{"compound": "BaCu4Sr", "space_group": "Immm", "method": "r2SCAN", "unit-cell parameter a [Å]": 4.292, "unit cell dimension b [Å]": 7.441, "cell length c [Å]": 8.736, "calculated density [g/cc]": 5.703, "mean NN distance [Å]": 2.748}
{"compound": "In2AlP2As", "space_group": "I-4m2", "method": "r2SCAN", "V/N [Å³ per atom]": 25}
{"compound": "RbCsZn2As2", "space_group": "P-3m1", "method": "r2SCAN", "remark": "without LO-TO splitting", "highest optical phonon frequency at Γ [cm-1]": 231}
{"compound": "C49 HfSi2", "system": "at p = 16 GPa", "method": "r2SCAN", "V/N [Å³ per atom]": 15, "lab value": "HfSi2 (Cmcm) at ambient pressure: volume 16.23 Å³/atom (diffraction)"}
{"compound": "F6Mn2Sr", "space_group": "P-31m", "method": "HSE06", "V/N [Å³ per atom]": 15}
{"compound": "Ca3AtI5", "space_group": "R3", "method": "r²SCAN+rVV10", "remark": "doubtful: it includes the strain energy of another functional's geometry", "formation energy referenced to the P-3m1 phases of CaAt2 and CaI2 [meV atom⁻¹]": 0.717}
{"compound": "Ni3Sn-type Al3La", "space_group": "P63/mmc", "method": "r2SCAN", "remark": "doubtful", "electronic DOS in a window of about ±0.2 eV centered on the Fermi energy [states/eV per atom]": 0.288}
{"compound": "Ba2KO5Ta", "space_group": "Immm", "method": "PBEsol", "isotropic shear modulus μ (Hill approximation) [GPa]": 29.48, "Young's modulus (Voigt–Reuss–Hill average) [GPa]": 79.71, "Poisson's ratio (Voigt–Reuss–Hill average)": 0.352, "longitudinal wave speed cL in a polycrystal [km/s]": 4.575, "aggregate shear-wave velocity VS [km/s]": 2.188}
{"compound": "CsLiMgO2", "space_group": "C2/m", "method": "r2SCAN", "electron effective mass m* [mₑ]": 0.44}
{"compound": "CSi3", "space_group": "R3m", "method": "MS-PBEl", "calculated bandgap energy [eV]": 0.0}
{"compound": "1T-Se2V", "space_group": "P-3m1", "system": "+1.6% (0001) biaxial strain", "method": "rVV10", "V/N [Å³ per atom]": 21}
{"compound": "BCaN2Na", "space_group": "I-4m2", "method": "N12", "remark": "without LO-TO splitting", "highest optical phonon frequency at Γ [cm-1]": 1715}